Calculations on Ta2V2CN3 (space group C2/m) with r2SCAN meta-GGA yield an average DOS within approximately ±0.2 eV of the Fermi level of 0.416 states/eV per atom.
Calculations on In3AlN4 (space group Pm) (+0.75% biaxial strain in the (100) plane) with PBE+D3 yield a hole conductivity effective mass (directional harmonic mean) of 0.211 m0.
With DFT (PBEsol), we obtain for eskolaite (chromium(III) oxide) (-0.5% equibiaxial strain in (11-20)) a calculated energy gap of 1.37 eV. In the lab, unstrained Cr2O3 (R-3c) shows a band gap of 3.3 eV (mostly optical).
Calculations on Li2AuBi (space group F-43m) (at 5 GPa) with DFT (PBE) yield a mean atomic volume of 18.2 Å³ per atom. As measured, Li2AuBi (F-43m) at ambient pressure has a volume of 18.38 Å³/atom (diffraction).
With DFT-LDA, we obtain for CaAl2ZrO6 (space group P4/mmm) a mean atomic volume of 9.5 Å³ per atom.
Calculations on ruthenium aluminide (space group P2_13) (with the lattice vectors of RuSi) with DFT-LDA yield an average DOS within approximately ±0.2 eV of the Fermi level of 0.678 states/eV per atom, a shear modulus (VRH average) of 98.89 GPa, an aggregate Young's modulus Y (VRH) of 264.7 GPa, a single-crystal elastic constant C11 of 380.5 GPa, a single-crystal elastic constant C12 of 218.7 GPa and a single-crystal elastic constant C44 of 113.1 GPa. Experiment gives unstrained RuAl (Pm-3m) a shear modulus of 106 GPa (polycrystal, experimental column of Table 8) and a Young's modulus of 271 GPa (polycrystal, experimental column of Table 8).
With HSE06 hybrid DFT, we obtain for a two-dimensional crystal of InB2N3 (in-plane uniaxial ε = +1.5%, ⊥ shortest lattice translation) a conduction band minimum below the vacuum level of 1.59 eV.
With r2SCAN meta-GGA, we obtain for Pb4C3Ge (space group P3m1) an average DOS within approximately ±0.2 eV of the Fermi level of 0.277 states/eV per atom.
With PBEsol+D3, we obtain for In3Al3P4As2 (space group Cm) (+0.8% equibiaxial strain in (010)) a CBM effective mass of 0.13 m0.
Calculations on Cu2GaAlSe4 (space group I-4) (ε_[100] = -1.5%, uniaxial) with DFT (PBEsol) yield a c-axis lattice parameter of 11.12 angstrom, a mass density of 5.246 g/cm³, a mean nearest-neighbour distance of 2.394 angstrom, a distance from copper to the closest atom in its first coordination shell of 2.385 angstrom, a longest Cu bond length in the first coordination shell of 2.387 angstrom and a mean strain normal to the load axis of 0.570 %.
With DFT (PBE), we obtain for Sc2InAl2N5 (space group R-3m) (+4.5% equibiaxial strain in (0001)) a calculated energy gap of 0.86 eV.
Calculations on Ga4TeSe3 (space group P3m1) (+2.4% uniaxial strain along [11-20], other dimensions held) with PBE0@PBE yield a calculated Eg (direct) of 1.585 eV.
With DFT (PBE), we obtain for SrMnIn2 (space group P4/nmm) (with the lattice vectors of SrMnBi2) a net magnetic moment μ of 0.00 μ_B/atom.
With DFT-LDA, we obtain for ordered Ga0.25Al0.75N (space group Pm) (Pm ordering, 42% unlike pairs) (remark: doubtful: it includes the strain energy of another functional's geometry) a total energy minus that of the Pmc21 configuration in which 42% of pairs are unlike of 0.771 meV per atom.
With r2SCAN meta-GGA, we obtain for delta-molybdenum mononitride (space group P6_3mc) (under 10 GPa) a mean atomic volume of 9.8 Å³ per atom. Measurements on MoN (P63mc) at ambient pressure find a volume of 10.01 Å³/atom (diffraction).
Calculations on Fe4Co (space group R-3m) with DFT (PBEsol) (remark: doubtful: it includes the strain energy of another functional's geometry) yield an E_form of 0.00 eV per atom.
Calculations on wurtzite CdS (space group P63mc) with r2SCAN meta-GGA yield a mean atomic volume of 25.5 Å³ per atom. In the lab, it shows a volume of 25.12 Å³/atom (diffraction).
Calculations on Li3Zn2Bi2 (space group C2/m) with PET-MAD-S 1.6 (machine-learned potential) yield an E_form of -0.33 eV per atom.
With r2SCAN meta-GGA, we obtain for InGa2PAs2 (space group P3m1) (remark: without LO-TO splitting) a top zone-centre optical mode of 331 1/cm.
With r2SCAN meta-GGA, we obtain for In2Ga2Sb3F3 (space group R3) (remark: doubtful: it includes the strain energy of another functional's geometry) an E_form of -0.90 eV per atom.
Calculations on MnP-type IrSi (space group Pnma) with r2SCAN meta-GGA yield a mean atomic volume of 14.2 Å³ per atom. Measurements on it find a volume of 13.99 Å³/atom (diffraction).
With DFT (PBE), we obtain for FeCoW2O8 (space group P2) (+1% equibiaxial strain in (001)) an a-axis lattice constant of 4.747 angstrom, a b-axis length of 5.794 angstrom, a c-axis lattice parameter of 4.933 angstrom, a mass density of 7.470 g/cm³, a mean nearest-neighbour distance of 1.905 angstrom and a distance from cobalt to the closest atom in its first coordination shell of 2.073 angstrom.
With PET-OMAD-S (machine-learned potential), we obtain for Ta2W3Ge5Si5 (space group Cm) a mean atomic volume of 14.5 Å³ per atom.
With DFT (PBEsol), we obtain for MgY2GeO6 (space group P4/mmm) a calculated energy gap of 2.68 eV.